Calculated properties

Ba2CaGe2N2 (P21/m) / r²SCAN / calculated band-gap energy: 0.00 eV
Ca3PbS4 (R-3m) / DD-RSH-CAM with spin-orbit coupling / calculated band-gap energy: 3.05 eV
LiSi2N3 (Cmc21) / r²SCAN / total magnetic moment per atom: 0.00 μB per atom
Mo2Co3Si (P63/mmc) / PBEsol / crystallographic density D_x: 9.38 g cm⁻³ / decomposition energy (negative if stable): -37 meV/atom / electronic DOS g(E_F): 1.19 per eV per atom
Cu3Sc3Te8 (R-3m) / r²SCAN / ΔH_f: -0.72 eV atom⁻¹
LaCoSiN (P4/nmm) / r²SCAN / average volume per atom: 17.8 A^3/atom
D024 HfPd3 (P63/mmc) / the Boltzmann equation for a metal (on r2SCAN's electron-phonon coupling, with PBEsol's spin-orbit correction) / electronic mean free path ℓ at room temperature from r²SCAN, with any spin–orbit coupling correction included: 38.1 nm / phonon-limited electrical resistivity at room temperature (r2SCAN, including any spin-orbit correction): 13.22 μΩ-cm / r2SCAN resistivity of a square wire of width 8 nm at room temperature, including any spin-orbit correction: 50.3 μΩ-cm / τ_Drude (300 K, r2SCAN, SOC-corrected where applicable): 48.7 fs / resistivity anisotropy ρ_max/ρ_min: 1.26 / phonon-limited resistivity along the most conductive direction at room temperature: 11.40 μΩ-cm
RbCrF6 (R-3) / r2SCAN+U / average volume per atom: 14.9 A^3/atom
antiperovskite Sc3PbB / r²SCAN / average volume per atom: 20.4 A^3/atom; vs observed: volume = 19.75 Å³/atom (diffraction)
ZnIn2SnO6 (R3) / ensemble Monte Carlo (on r2SCAN's valleys corrected by HSE06) / electron velocity roll-off from the peak field E_p to 2E_p: 31 % / peak drift velocity v_p of electrons: 2.82 10⁷ cm/s / electric field to reach 90% of the maximum electron drift velocity: 230 kV/cm / electron mobility parallel to the electric field (Monte Carlo): 310 cm²/Vs / threshold field E_th for peak electron velocity: 290 kV/cm / ensemble-averaged electron energy at a field strength of 300 kV/cm: 1.183 eV
Ruddlesden-Popper dibarium stannate, start: r²SCAN / G₀W₀@r2SCAN / min. E_g^dir (G0W0, r2SCAN start): 5.18 eV / E_g,dir − E_g (G0W0 on r2SCAN): 0.37 eV
Ca3YTi4O12 (Pm) / r2SCAN+rVV10 / ΔH_f: -3.56 eV atom⁻¹
Sc2Mo (P4/nmm) / r2SCAN+rVV10 / plasma frequency anisotropy ω_p,mid/ω_p,max along the principal axes: 1 / flat-surface solar absorptance: 42 % / visible light transmittance of a film 10 nm thick: 26 % / negative of the ratio of the real to the imaginary part of the permittivity at 633 nm: 0.01 / 633 nm reflectivity: 52 % / reflectance difference between polarizations at 633 nm: 6 points
InAlP2 (P-4m2) / r²SCAN / crystallographic density D_x: 3.68 g cm⁻³ / decomposition energy (negative if stable): 14 meV/atom / cohesive energy: 3.74 eV atom⁻¹
Ag2In2TeS3 (C2), (101) surface / r2SCAN+rVV10 / γ_surf: 0.52 J m-2
(10-12)-oriented Mg2ZnAs2 surface (P3m1) / r2SCAN+rVV10 / γ_surf: 0.77 J m-2
Ba2HgI6 (P21/c) / r2SCAN+rVV10 / G: 8 GPa / Young's modulus (Y): 22 GPa
quartz-type boron arsenate (P3121) / r²SCAN / crystallographic density D_x: 4.00 g cm⁻³ / decomposition energy (negative if stable): 30 meV/atom / cohesive energy: 5.20 eV atom⁻¹; vs observed: density = 4.004 g/cm³ (high-pressure trigonal, quartz type, calculated from X-ray cell)
crednerite (CuMnO2) / r2SCAN+U / Debye velocity v_D: 3.03 km s⁻¹ / highest acoustic velocity v_max over all propagation directions: 8.50 km s⁻¹ / minimum acoustic velocity v_min over all propagation directions: 1.76 km s⁻¹ / characteristic acoustic impedance of the polycrystalline material: 31.6 MRayl / minimum lattice thermal conductivity at room temperature (Cahill model): 1.07 W/mK
stannite-type Cu2CdSnTe4 / HSE06+D3 / calculated band-gap energy: 0.86 eV
RbCu5S3 (Pmma) / HSE06 / calculated band-gap energy: 1.12 eV
Ca5Ni2P (I4/mcm) / r²SCAN / crystallographic density D_x: 2.96 g cm⁻³ / cohesive energy: 3.29 eV atom⁻¹ / electronic DOS g(E_F): 0.328 per eV per atom
PdPtTe3 (R-3m) / r²SCAN / lowest plasma frequency ω_p along any direction: 2.41 eV / ω_p (maximum over directions): 4.09 eV / ω_p,a: 4.09 eV / plasma energy along the b direction: 4.09 eV / ω_p (E ∥ c): 2.41 eV / rms electron velocity at the Fermi level: 5.98 10⁵ m/s
SbAs (antimony arsenide) (R3m) / the bands' velocities (r2SCAN, with PBEsol's spin-orbit correction) / unscreened plasma frequency (r2SCAN, spin-orbit corrected where applicable): 1.97 eV
Nb4GaC2 (Cmcm) / anisotropic Eliashberg theory in r2SCAN / anisotropic Eliashberg T_c (r2SCAN, with any spin-orbit correction): 0.8 K
zinc-blende ZnSe (F-43m) / Boltzmann equation in r2SCAN / ratio of coherence conductivity κ_c to total lattice thermal conductivity κ_L at room temperature (BTE with the r2SCAN functional): 1.00 % / highest-to-lowest directional ratio of lattice thermal conductivity κ_l at room temperature obtained by solving the BTE with r2SCAN force constants: 1.00 / minimum principal component of κ_ph(300 K) from the BTE at the r²SCAN level: 19.70 W/mK / ⟨Γ/ω⟩ (phonon BTE, r2SCAN, 300 K): 1.00 % / direction-averaged lattice contribution to the thermal conductivity at room temperature from Boltzmann transport theory at the r2SCAN level: 19.70 W/mK / direction-averaged κ_L (r2SCAN, 300 K, 20 nm grains): 4.39 W/mK; vs observed: thermal conductivity = 0.19 W/(cm K) (298 K)
MgIrO4 (Cmmm) / r²SCAN / TDDFT reflectance at 58.4 nm: 13.1 % / TDDFT reflectance at 30.4 nm: 1.2 % / TD-DFT optical penetration depth δ_p at λ = 58.4 nm: 6.6 nm / TD-DFT optical penetration depth δ_p at λ = 30.4 nm: 14.6 nm
MgAuF5 (C2/c) / r²SCAN / total magnetic moment per atom: 0.00 μB per atom
CaTl3 (Pm-3m) / r2SCAN+rVV10 / K_0: 40 GPa
BaPt2Sb2 (C2/m) / r2SCAN+rVV10 / ΔH_f: -0.90 eV atom⁻¹
BaSr5O6 (C2/m) / HSE06 / calculated band-gap energy: 4.44 eV
Pd3AgBi (P21/m) / PBEsol / ΔH_f: -0.19 eV atom⁻¹